{"formula": "cubic SnSi₃C₄", "sg": "P4̄3m, #215", "case": "at 8 GPa", "xc": "DFT (PBE)", "computed E_gap [eV]": 1.78}
{"formula": "hexagonal Ga₂SeS", "sg": "P6̄m2, #187", "case": "P-6m2 order with 33% unlike pairs", "xc": "PBE+D3(BJ)", "volume [A^3/atom]": 23.1}
{"formula": "platinum disulphide", "case": "nanosheet", "xc": "DFT (PBE)", "E_vac − E_CBM [eV]": 4.57}
{"formula": "tetragonal K₃Ta₂NbSe₉", "sg": "P4/mmm, #123", "xc": "MACE-MPA-0 (machine-learned potential)", "volume [A^3/atom]": 26.9}
{"formula": "monoclinic Ge₂STe", "sg": "Cm, #8", "case": "-1% biaxial strain in the (001) plane", "xc": "r2SCAN meta-GGA", "lattice strain perpendicular to the (001) planes [%]": 0.804}
{"formula": "hexagonal aluminum monophosphide", "sg": "P6̄m2, #187", "xc": "DFT-LDA", "DOS within ~0.2 eV of E_F [states/eV per atom]": 0.177, "average band velocity magnitude at E_F [10⁵ m/s]": 4.206, "second-order elastic constant C11 [GPa]": 134.8, "second-order elastic constant C12 [GPa]": 171.6, "second-order elastic constant C13 [GPa]": 34.22, "second-order elastic constant C33 [GPa]": 31.95}
{"formula": "gallium(III) antimonide", "case": "on the lattice of InSb", "observed": "unstrained GaSb (zincblende, F-43m): band gap = 0.67 eV (300 K)", "xc": "HSE06 hybrid DFT", "computed E_gap [eV]": 0.00}
{"formula": "tetragonal Ga₄AlP₅", "sg": "I4̄m2, #119", "xc": "PET-MAD-S 1.6 (machine-learned potential)", "formation energy per atom [eV per atom]": -0.56}
{"formula": "cubic sodium hydride", "sg": "Fm3̄m, #225", "case": "-1% biaxial strain in the (001) plane", "observed": "unstrained NaH (Fm-3m): volume = 14.53 Å³/atom (diffraction)", "xc": "SevenNet-0 (machine-learned potential)", "volume [A^3/atom]": 13.9}
{"formula": "orthorhombic tantalum(V) oxide", "sg": "Pmmn, #59", "case": "+3% biaxial strain in the (100) plane", "observed": "unstrained Ta2O5 (phase not stated): band gap = 3.9 eV", "xc": "PW91", "computed E_gap [eV]": 2.50}
{"formula": "monoclinic InGaAl₂O₆", "sg": "Cm, #8", "xc": "r2SCAN+rVV10", "computed E_gap [eV]": 2.51}
{"formula": "tetragonal GeInSbS₄", "sg": "I4̄m2, #119", "xc": "SevenNet-l3i5 (machine-learned potential)", "remark": "without LO-TO splitting", "highest phonon wavenumber at q = 0 (without LO–TO splitting) [cm⁻¹]": 259}
{"formula": "tetragonal Cd₂STe", "sg": "P4̄m2, #115", "xc": "DFT (PBE)", "volume [A^3/atom]": 30.6}
{"formula": "B1 gallium mononitride", "observed": "GaN (P63mc): band gap = 3.4 eV (bulk)", "xc": "WC", "computed E_gap [eV]": 0.46}
{"formula": "GeSi3O8", "sg": "C2", "case": "-2.25% biaxial strain in the (001) plane", "xc": "DFT (PBE)", "longest Ge–neighbour distance in the first coordination sphere [Å]": 1.755, "lattice strain perpendicular to the (001) planes [%]": -0.013}
{"formula": "MoVS₃Te", "case": "nanosheet, -2.4% biaxial strain in its plane", "xc": "DFT (PBEsol)", "remark": "doubtful", "work function [eV]": 5.83}
{"formula": "tetragonal ZrNbN₂", "sg": "P4/mmm, #123", "case": "+1.2% biaxial strain in the (001) plane", "xc": "DFT (PBE)", "volume [A^3/atom]": 11.7}
{"formula": "orthorhombic ZrNiSi₂", "sg": "Pmn2₁, #31", "xc": "MACE-MPA-0 (machine-learned potential)", "wavenumber of the lowest-lying optical phonon at the Brillouin zone centre (negative if imaginary) [cm⁻¹]": 109.2}
{"formula": "gallium monoarsenide", "observed": "shear modulus = 48.8 GPa (zincblende, isotropic polycrystal average), Young's modulus = 124 GPa, C11 = 118.1 GPa, C12 = 53.72 GPa (single crystal, 300 K), C44 = 60 GPa (zincblende, 298 K)", "xc": "r2SCAN meta-GGA", "modulus of rigidity (Hill average) [GPa]": 47.04, "E_VRH [GPa]": 116.5, "second-order elastic constant C11 [GPa]": 118.3, "second-order elastic constant C12 [GPa]": 52.01, "second-order elastic constant C44 [GPa]": 59.45}
{"formula": "trigonal yttrium oxyselenide", "sg": "P3̄m1, #164", "xc": "DFT (PBEsol)", "computed direct band gap [eV]": 2.368}
{"formula": "monoclinic Ba₂LaSbO₆", "sg": "C2/m, #12", "case": "at 12 GPa", "xc": "DFT (PBEsol)", "longest La–neighbour distance in the first coordination sphere [Å]": 2.283, "volumetric change [%]": -7.598}
{"formula": "cubic Sr₂GaVO₆", "sg": "Fm3̄m, #225", "xc": "DFT (PBE)", "volume [A^3/atom]": 11.7}
{"formula": "rhombohedral HfSi₄C₅", "sg": "R3m, #160", "xc": "DFT (PBE)", "remark": "doubtful", "m_h* (harmonic average over directions) [m₀]": 1.519}
{"formula": "rhombohedral Ag₃Cu₂NiSn₂", "sg": "R3m, #160", "xc": "r2SCAN meta-GGA", "DOS within ~0.2 eV of E_F [states/eV per atom]": 0.347}
{"formula": "tetragonal Hf₂CrN₃", "sg": "I4/mmm, #139", "xc": "PET-OMat-S (machine-learned potential)", "remark": "without LO-TO splitting", "highest phonon wavenumber at q = 0 (without LO–TO splitting) [cm⁻¹]": 670}
{"formula": "monoclinic Sn₂GeSiO₈", "sg": "P2/m, #10", "case": "+4.5% biaxial strain in the (001) plane", "xc": "DFT (PBEsol)", "average electron effective mass [m₀]": 0.19}
{"formula": "MnPtSb", "sg": "P42/mmc", "xc": "DFT (PBEsol)", "formation energy per atom [eV per atom]": -0.13}
{"formula": "orthorhombic NbWMo₂Se₈", "sg": "Pmm2, #25", "case": "+3% biaxial strain in the (010) plane, other dimensions held", "xc": "PBE+D3(BJ)", "average nearest-neighbor distance ⟨d_NN⟩ [Å]": 2.557, "minimum distance from W to its nearest neighbors [Å]": 2.553, "longest W–neighbour distance in the first coordination sphere [Å]": 2.560}
{"formula": "tetragonal InSc₂AlN₄", "sg": "I4̄m2, #119", "xc": "DFT (PBE)", "average electron effective mass [m₀]": 0.48}
{"formula": "cubic RhAl₂", "sg": "Fm3̄m, #225", "xc": "DFT-LDA", "computed E_gap [eV]": 0.00}
{"formula": "monoclinic WNbAl₆", "sg": "C2/m, #12", "xc": "PET-OMat-S (machine-learned potential)", "volume [A^3/atom]": 15.6}
{"formula": "orthorhombic TaWMoP₃", "sg": "Amm2, #38", "case": "-1.2% uniaxial strain along [100]", "xc": "DFT (PBEsol)", "lattice constant a [Å]": 3.175, "b [Å]": 3.252, "c-axis length [Å]": 16.93, "density ρ [g cm⁻³]": 10.52, "average nearest-neighbor distance ⟨d_NN⟩ [Å]": 2.453, "minimum distance from W to its nearest neighbors [Å]": 2.446}